NiAgCu3 (Imm2) by r2SCAN meta-GGA => volume 12.4 Å³/atom
Fr2MoAgCl6 (Fm-3m) by r²SCANh => volume 28.7 Å³/atom
HP-LaPdSn, +3% strain applied along the [11-20] axis by r2SCAN meta-GGA => volume 24.3 Å³/atom
Ca2RuH6 (Fm-3m) by r²SCAN+D3(BJ) => volume 10.1 Å³/atom
InAl3P2As2 (R3m), under biaxial strain of -1% in the (0001) plane by r2SCAN meta-GGA => volume 22.6 Å³/atom
RuIr3 (Cmmm) by r2SCAN meta-GGA => volume 14.0 Å³/atom
barium orthovanadate (R-3m) by r²SCAN+SOC => volume 15.9 Å³/atom; vs lab value: volume 15.70 Å³/atom (diffraction)
Br4ICl3 (Imm2) by rVV10 => volume 30.5 Å³/atom